How well do first-principles methods describe Ba2Cu2P2Te2O13 (C2/c)?

Volume: calculated: r²SCAN+U 14.02 Å³/atom; r²SCAN 14.04 Å³/atom | measured: 13.79 Å³/atom (293 K, diffraction)